Simulation summary

Compound; Symmetry; Case; experimental value; Theory; Remark; Result
YBi2SbS6; Cm; bromine substitutional on sulfur (Br_S) (site 4 of 6), Br doping level: 8.33%; -; PBE+D3(BJ); -; "lattice constant a 18.34 Å; lattice constant b 4.030 Å; lattice constant c 6.983 Å; mean distance from the doped site to its 6 nearest neighbours 3.083 Å; change in volume per atom 2.843 %"
manganese(II) telluride (MnTe); P6_3/mmc; (11-20) surface plane, slab thickness = 6.2 Å; MnTe (P63mc): work function = 4.2 eV (film, UPS); PBEsol; not the ground state; work function 4.4 eV